Simulation summary

Calculations on Al3As2P in Cmc2_1, orthorhombic with DFT-PBEsol yield an enthalpy of formation of -0.48 eV atom⁻¹.
Calculations on LaMg2 in Cmcm, orthorhombic with PET-MAD-S 1.6 (machine-learned potential) yield an enthalpy of formation of -0.04 eV atom⁻¹.
With PET-OMat-S (machine-learned potential), we obtain for Al3Ru in P-6m2, hexagonal an enthalpy of formation of -0.20 eV atom⁻¹.
With DFT-PBE, we obtain for 2H-CGe an enthalpy of formation of 0.38 eV atom⁻¹.
Calculations on CaLi2 in Fd-3m, cubic with DFT-r2SCAN yield an enthalpy of formation of -0.02 eV atom⁻¹. Experimentally, CaLi2 (P63/mmc) has a formation enthalpy of -8.1 kJ/mol (by solution calorimetry).
With MACE-MPA-0+D3(BJ) (machine-learned potential), we obtain for Al2As2GaSb in Cm, monoclinic an enthalpy of formation of -0.27 eV atom⁻¹.
Calculations on NbP2Ta in P-6m2, hexagonal with LDA+SOC (remark: doubtful: it includes the strain energy of another functional's geometry) yield an enthalpy of formation of -0.65 eV atom⁻¹.
With DFT (LDA), we obtain for TaTe8Ti3 in P-3m1, trigonal an enthalpy of formation of -0.62 eV atom⁻¹.
With DFT-PBE, we obtain for orthorhombic MgN2Si in Pna2_1, orthorhombic (remark: doubtful: it includes the strain energy of another functional's geometry) an enthalpy of formation of -1.12 eV atom⁻¹.
Calculations on CuNiRu in P3m1, trigonal with PET-OMat-S (machine-learned potential) yield an enthalpy of formation of 0.17 eV atom⁻¹.
With PBE+D3(BJ), we obtain for Ag2BiCu in Pmm2, orthorhombic (remark: doubtful: it includes the strain energy of another functional's geometry) an enthalpy of formation of 0.15 eV atom⁻¹.
Calculations on In2S2Se2Zn in Cmm2, orthorhombic with DFT-r2SCAN (remark: doubtful: it includes the strain energy of another functional's geometry) yield an enthalpy of formation of -0.78 eV atom⁻¹.
Calculations on Cu2Li2MoS4 in I-42m, tetragonal with DFT-PBE yield an enthalpy of formation of -0.53 eV atom⁻¹.
Calculations on In2N5Sc3 in R-3m, rhombohedral with DFT-PBE (remark: doubtful: it includes the strain energy of another functional's geometry) yield an enthalpy of formation of -1.00 eV atom⁻¹.
Calculations on CsSnF3 in Pm-3m with DFT-r2SCAN yield an enthalpy of formation of -2.58 eV atom⁻¹.
With revPBE, we obtain for InLuSn in Imma, orthorhombic an enthalpy of formation of -0.14 eV atom⁻¹.